Formula & Space group & experiment & Method & Remark & Formation energy [eV per atom] \\
\hline
GaGe$_{2}$Sb & I$\bar{4}$2d, No. 122 & - & SCAN+rVV10 & doubtful: it includes the strain energy of another functional's geometry & 0.04 \\
TiIrRhIn & I$\bar{4}$m2, No. 119 & - & PET-OMAD-S (machine-learned potential) & - & -0.62 \\
CaLiAl & P$\bar{6}$2m, No. 189 & - & HSE & doubtful: it includes the strain energy of another functional's geometry & -0.04 \\
ZrPtPdIn & F$\bar{4}$3m, No. 216 & - & HSE & - & -0.97 \\
Lu$_{3}$ScN$_{2}$O$_{3}$ & Cm, No. 8 & - & LDA & doubtful: it includes the strain energy of another functional's geometry & -2.93 \\
Cd$_{3}$S$_{2}$Se & Cmc2$_{1}$, No. 36 & - & OFR2 & doubtful: it includes the strain energy of another functional's geometry & -0.71 \\
ZnWN2 & P63mc & - & RPA@r²SCAN & - & -0.35 \\
SrMg$_{5}$P$_{4}$ & P$\bar{3}$m1, No. 164 & - & PET-OMAD-S (machine-learned potential) & - & -0.81 \\
Cd$_{2}$ZrO$_{4}$ & Imma, No. 74 & - & vdW-DF & - & -2.34 \\
Cu2PS4 & I-42m & - & LDA & doubtful: it includes the strain energy of another functional's geometry & -0.34 \\
SrLuAgSe3 & Cmcm & - & r²SCAN & - & -1.69 \\
PbPtS$_{2}$Se$_{2}$ & Imm2, No. 44 & - & PET-OMat-S (machine-learned potential) & - & -0.21 \\
BiSbSe$_{2}$Te & Cm, No. 8 & - & optB86b-vdW & doubtful: it includes the strain energy of another functional's geometry & -0.29 \\
YHSSe & P21/m & - & r²SCAN & - & -1.49 \\
La2YScO6 & P1 & - & HSE & - & -3.63 \\
Ga$_{3}$AlN$_{3}$P & P3m1, No. 156 & - & GGA-PBEsol & - & -0.55 \\
ordered Zn0.75Cd0.25S0.25Se0.25Te0.5 & Cm, No. 8 & - & HSE & - & -0.71 \\
TiAl & Pmma & TiAl (P4/mmm): formation enthalpy -72.7 kJ/mol & GGA-PBEsol & - & -0.37 \\
TaWZr$_{2}$C$_{4}$ & Pmm2, No. 25 & - & rev-vdW-DF2 & - & -0.17 \\
AlIn$_{2}$GaS$_{2}$Se$_{4}$ & P1, No. 1 & - & GGA-PBEsol & - & -0.62 \\
YRuPO & P4/nmm, No. 129 & - & r²SCAN & - & -2.25 \\
In$_{2}$Ga$_{5}$Sb$_{4}$As$_{3}$ & Cm, No. 8 & - & r²SCAN & - & -0.29 \\
Sn$_{6}$O & P$\bar{3}$1m, No. 162 & - & r²SCAN & - & 0.04 \\
CsGeTeS$_{2}$ & P1, No. 1 & - & r²SCAN & - & -0.70 \\
Ti$_{2}$AuZn & I4/mmm, No. 139 & - & WC & doubtful: it includes the strain energy of another functional's geometry & -0.34 \\
ZrSnSe2Te2 & P3m1 & - & SCAN+rVV10 & - & -0.70 \\
Zr$_{3}$NiIn$_{2}$ & P$\bar{3}$m1, No. 164 & - & r²SCAN & - & -0.20 \\
Sc5Co4Fe & P4/mmm & - & r²SCAN & - & -0.25 \\
Zr$_{3}$Au$_{2}$Ga & P4/mmm, No. 123 & - & HSE & - & -0.53 \\
ZrTiPt$_{2}$Si$_{2}$ & P$\bar{4}$m2, No. 115 & - & GGA-PBEsol & - & -1.01 \\
MgZnSn2P3Sb & P1 & - & PBEsol+D3(BJ) & - & -0.13 \\
SrCuZn2Sn & Imm2 & - & PET-MAD-S 1.6 (machine-learned potential) & - & -0.30 \\